DFT results

| crystal | symmetry | system | theory | result | experimental value |
|---|---|---|---|---|---|
| monoclinic Zn4Se2STe | Pm, no. 6 | neutral S self-interstitial, cell size N_atoms = 32 | DFT-HSE06 | calculated largest gap near EF 2.202 eV; calculated electronic gap between occupied and empty levels 2.202 eV | - |
| monoclinic CrPS4 | C2/m, no. 12 | 2D form, thickness of 2 layers | HSE03 | calculated electronic band gap 1.85 eV | bulk CrPS4 (C2/m): optical gap = 1.4 eV (optical absorption edge) |